Computed values

## BaSrCa4P4 in C2/m, no. 12
r2SCAN results
heat of formation: -1.35 eV per atom

## tantalum nitride (TaN) in P63/mmc, no. 194
PBEsol results
cell volume per atom: 10.4 A^3/atom
experiment: volume 9.89 Å³/atom (diffraction)

## CaPt2Sn in P4/mmm, no. 123
r2SCAN results
D_calc: 11.96 g/cm3
average nearest-neighbor distance: 2.922 Å
a-axis length: 4.592 Å
lattice parameter c: 3.614 Å
average Pt-site bond length (8 nearest neighbors): 2.922 Å

## AuCu in Pmma, no. 51
r2SCAN+D3(BJ)-ATM results
DOS within ~0.2 eV of E_F: 0.265 states/eV per atom
Fermi velocity averaged over the Fermi surface: 10.92 10⁵ m/s
ΔE relative to I41/amd: -18.28 meV/atom

## wurtzite GaP in P63mc, +1.5% biaxial strain in the (10-10) plane
PET-OMat-S (machine-learned potential) results
energy relative to the unstrained structure: 4.866 meV/atom
mean biaxial stress (tension positive): 2.441 GPa

## Sc3PTe2 in I4/mmm, no. 139
HSE06 results
second-order elastic constant C33: 71.69 GPa
second-order elastic constant C44: 33.33 GPa
ν_H: 0.243
speed of sound (longitudinal, polycrystalline): 4.838 km s⁻¹
S-wave velocity of the polycrystalline material: 2.817 km s⁻¹
Θ_D (elastic): 326.5 K

## LaRuBiO6 in P312, no. 149
HSE06 results
theoretical VBM–CBM gap: 1.33 eV

## Li2ZnBrCl3 in Cm, no. 8
SG4 results
cell volume per atom: 24.1 A^3/atom

## CdGa2Se2Te2 in C2, no. 5
LDA results
cell volume per atom: 27.3 A^3/atom

## NaTlS in P3m1
PET-OMat-S (machine-learned potential) results
remark: without LO-TO splitting
highest Γ-point phonon frequency: 196 cm-1

## CsRb4I4Cl in Immm, no. 71
PET-OMAD-S (machine-learned potential) results
cell volume per atom: 46.8 A^3/atom

## AlB3As4 in R3m, no. 160, at 4 GPa
TPSS results
DOS within ~0.2 eV of E_F: 0.053 states/eV per atom